{"compound": "TiZrCa2O6", "space_group": "P4/mmm", "method": "DFT (PBEsol)", "lattice parameter along the a axis [Å]": 3.990, "c-axis length [Å]": 7.919, "calculated density [g/cm3]": 4.153, "average distance from each atom to its closest neighbor [Å]": 2.106}
{"compound": "LiSbSe2", "space_group": "Cm", "method": "DFT (PBE)", "lattice parameter along the a axis [Å]": 5.771, "b lattice parameter [Å]": 5.724, "c-axis length [Å]": 5.918, "calculated density [g/cm3]": 4.873, "average distance from each atom to its closest neighbor [Å]": 2.649, "β angle of the conventional unit cell [deg]": 92.08}
{"compound": "InBPSb", "space_group": "R3m", "system": "3 GPa", "method": "DFT (PBEsol)", "lattice parameter along the a axis [Å]": 3.852, "c-axis length [Å]": 19.40, "calculated density [g/cm3]": 5.562, "average distance from each atom to its closest neighbor [Å]": 2.168, "minimum distance from In to its nearest neighbors [Å]": 2.459, "maximum distance from In to its first-shell neighbors [Å]": 2.761}
{"compound": "Sn5Ge7", "space_group": "Cm", "method": "DFT (PBEsol)", "lattice parameter along the a axis [Å]": 15.78, "b lattice parameter [Å]": 4.237, "c-axis length [Å]": 10.26, "calculated density [g/cm3]": 5.541, "average distance from each atom to its closest neighbor [Å]": 2.570, "β angle of the conventional unit cell [deg]": 105.7}
{"compound": "TiZr2SSe5", "space_group": "Cm", "system": "+2% axial strain in the [010] direction", "method": "r²SCAN+D3(BJ)", "lattice parameter along the a axis [Å]": 13.75, "b lattice parameter [Å]": 3.765, "c-axis length [Å]": 8.726, "calculated density [g/cm3]": 5.020, "average distance from each atom to its closest neighbor [Å]": 2.579, "minimum distance from S to its nearest neighbors [Å]": 2.425}
{"compound": "CoCs3Br5", "space_group": "I4/mcm", "method": "DFT (PBE)", "lattice parameter along the a axis [Å]": 9.891, "c-axis length [Å]": 15.30, "calculated density [g/cm3]": 3.804, "average distance from each atom to its closest neighbor [Å]": 2.981, "minimum distance from Co to its nearest neighbors [Å]": 2.400, "maximum distance from Co to its first-shell neighbors [Å]": 2.400, "lab value": "a = 9.619, c = 15.163 Å (tetragonal, Cs3CoCl5 type)"}
{"compound": "anti-Ruddlesden-Popper Sr4Sb2O", "method": "DFT (PBEsol)", "lattice parameter along the a axis [Å]": 4.938, "c-axis length [Å]": 17.11, "calculated density [g/cm3]": 4.854, "average distance from each atom to its closest neighbor [Å]": 2.828, "minimum distance from O to its nearest neighbors [Å]": 2.469, "maximum distance from O to its first-shell neighbors [Å]": 2.469}
{"compound": "Sb2Se3", "space_group": "Pnma", "system": "ε_biax = -0.75% in the (100) plane", "method": "PBE+D3(BJ)", "lattice parameter along the a axis [Å]": 11.76, "b lattice parameter [Å]": 3.959, "c-axis length [Å]": 11.23, "calculated density [g/cm3]": 6.103, "average distance from each atom to its closest neighbor [Å]": 2.693, "minimum distance from Se to its nearest neighbors [Å]": 2.646, "lab value": "Sb2Se3 (Pnma): a = 11.77, b = 3.962, c = 11.62 Å (diffraction, on the paper's own axes); unstrained Sb2Se3 (orthorhombic, Pnma): density = 5.81 g/cm³ (298 K)"}
{"compound": "CeLaO3", "space_group": "P3m1", "system": "ε_biax = +1.6% in the (0001) plane", "method": "DFT (PBEsol)", "lattice parameter along the a axis [Å]": 3.913, "c-axis length [Å]": 5.882, "calculated density [g/cm3]": 6.962, "average distance from each atom to its closest neighbor [Å]": 2.385, "minimum distance from La to its nearest neighbors [Å]": 2.365, "maximum distance from La to its first-shell neighbors [Å]": 2.671}
{"compound": "W3Ta2ZrC6", "space_group": "Cm", "system": "+0.8% axial strain in the [010] direction", "method": "DFT (PBE)", "lattice parameter along the a axis [Å]": 16.33, "b lattice parameter [Å]": 3.171, "c-axis length [Å]": 5.468, "calculated density [g/cm3]": 13.35, "average distance from each atom to its closest neighbor [Å]": 2.171, "minimum distance from C to its nearest neighbors [Å]": 2.101}
{"compound": "Zn2Mg5O7", "space_group": "I4/mmm", "method": "DFT (PBE)", "lattice parameter along the a axis [Å]": 3.025, "c-axis length [Å]": 29.89, "calculated density [g/cm3]": 4.422, "average distance from each atom to its closest neighbor [Å]": 2.125, "minimum distance from Mg to its nearest neighbors [Å]": 2.105, "maximum distance from Mg to its first-shell neighbors [Å]": 2.139}
{"compound": "Mo2SSe2Te", "space_group": "P21/m", "system": "ε_biax = +1.2% in the (001) plane", "method": "r²SCAN+D3(BJ)", "lattice parameter along the a axis [Å]": 5.807, "b lattice parameter [Å]": 3.366, "c-axis length [Å]": 13.45, "calculated density [g/cm3]": 6.447, "average distance from each atom to its closest neighbor [Å]": 2.500, "minimum distance from Te to its nearest neighbors [Å]": 2.717}
{"compound": "Ba3ZrTi2O9", "space_group": "P-3m1", "method": "DFT (PBEsol)", "lattice parameter along the a axis [Å]": 5.707, "c-axis length [Å]": 7.000, "calculated density [g/cm3]": 6.248, "average distance from each atom to its closest neighbor [Å]": 2.154}
{"compound": "SnCa2Sb", "space_group": "Amm2", "method": "DFT (PBEsol)", "lattice parameter along the a axis [Å]": 4.222, "b lattice parameter [Å]": 4.703, "c-axis length [Å]": 11.65, "calculated density [g/cm3]": 4.604, "average distance from each atom to its closest neighbor [Å]": 3.098, "minimum distance from Ca to its nearest neighbors [Å]": 3.175}
{"compound": "rhombohedral AlLaO3", "system": "3 GPa", "method": "DFT (PBEsol)", "lattice parameter along the a axis [Å]": 5.326, "c-axis length [Å]": 12.98, "calculated density [g/cm3]": 6.681, "average distance from each atom to its closest neighbor [Å]": 2.007, "lab value": "AlLaO3 (pseudocubic perovskite, R-3c) at ambient pressure: density = 6.51 g/cm³ (single crystal, 298 K); AlLaO3 (pseudocubic, R-3c) at ambient pressure: a = 3.792 Å (298 K, pseudocubic cell)"}
{"compound": "Cu8HfSrGe2", "space_group": "Cmmm", "system": "ε_biax = -2.4% in the (010) plane", "method": "DFT (PBEsol)", "lattice parameter along the a axis [Å]": 4.820, "b lattice parameter [Å]": 8.838, "c-axis length [Å]": 7.998, "calculated density [g/cm3]": 8.964, "average distance from each atom to its closest neighbor [Å]": 2.501, "minimum distance from Sr to its nearest neighbors [Å]": 2.842}
{"compound": "rutile-type RuO2", "system": "ε_biax = +2.4% in the (001) plane", "method": "r2SCAN meta-GGA", "lattice parameter along the a axis [Å]": 4.590, "c-axis length [Å]": 3.058, "calculated density [g/cm3]": 6.860, "average distance from each atom to its closest neighbor [Å]": 1.968, "minimum distance from O to its nearest neighbors [Å]": 1.968, "maximum distance from O to its first-shell neighbors [Å]": 1.993, "lab value": "unstrained RuO2 (tetragonal, P42/mnm): a = 4.49, c = 3.11 Å, density = 6.97 g/cm³ (relative density)"}
{"compound": "HfZrTi2Ge4Si4", "space_group": "C2", "system": "+1.2% uniaxial strain along [100]", "method": "DFT (PBEsol)", "lattice parameter along the a axis [Å]": 8.946, "b lattice parameter [Å]": 8.549, "c-axis length [Å]": 4.985, "calculated density [g/cm3]": 6.693, "average distance from each atom to its closest neighbor [Å]": 2.644, "minimum distance from Hf to its nearest neighbors [Å]": 2.662}
{"compound": "GaFeCs2S4", "space_group": "C2", "method": "DFT-LDA", "lattice parameter along the a axis [Å]": 7.184, "b lattice parameter [Å]": 11.74, "c-axis length [Å]": 5.617, "calculated density [g/cm3]": 3.944, "average distance from each atom to its closest neighbor [Å]": 2.552, "β angle of the conventional unit cell [deg]": 112.6}
{"compound": "InGa3Se3S", "space_group": "P3m1", "method": "PBE+D3(BJ)", "lattice parameter along the a axis [Å]": 3.793, "c-axis length [Å]": 15.95, "calculated density [g/cm3]": 4.956, "average distance from each atom to its closest neighbor [Å]": 2.494, "minimum distance from Ga to its nearest neighbors [Å]": 2.409, "maximum distance from Ga to its first-shell neighbors [Å]": 2.610}
{"compound": "SnZr2CGe2", "space_group": "I-4m2", "method": "DFT (PBEsol)", "lattice parameter along the a axis [Å]": 3.978, "c-axis length [Å]": 17.62, "calculated density [g/cm3]": 5.460, "average distance from each atom to its closest neighbor [Å]": 2.396}
{"compound": "Pb3Zr2TiO9", "space_group": "Amm2", "system": "at 4 GPa", "method": "DFT (PBE)", "lattice parameter along the a axis [Å]": 4.058, "b lattice parameter [Å]": 17.38, "c-axis length [Å]": 5.887, "calculated density [g/cm3]": 7.968, "average distance from each atom to its closest neighbor [Å]": 2.071, "minimum distance from O to its nearest neighbors [Å]": 1.857}
{"compound": "Pt6PbSb", "space_group": "P4/mmm", "system": "+1.5% uniaxial strain along [110]", "method": "DFT (PBE)", "lattice parameter along the a axis [Å]": 4.138, "c-axis length [Å]": 8.106, "calculated density [g/cm3]": 17.94, "average distance from each atom to its closest neighbor [Å]": 2.865, "minimum distance from Pt to its nearest neighbors [Å]": 2.854, "maximum distance from Pt to its first-shell neighbors [Å]": 2.955}
{"compound": "Ta3B2Si", "space_group": "P-3m1", "system": "+1.6% axial strain in the [0001] direction", "method": "DFT-LDA", "lattice parameter along the a axis [Å]": 3.222, "c-axis length [Å]": 8.879, "calculated density [g/cm3]": 12.32, "average distance from each atom to its closest neighbor [Å]": 2.303, "minimum distance from Ta to its nearest neighbors [Å]": 2.218, "maximum distance from Ta to its first-shell neighbors [Å]": 2.288}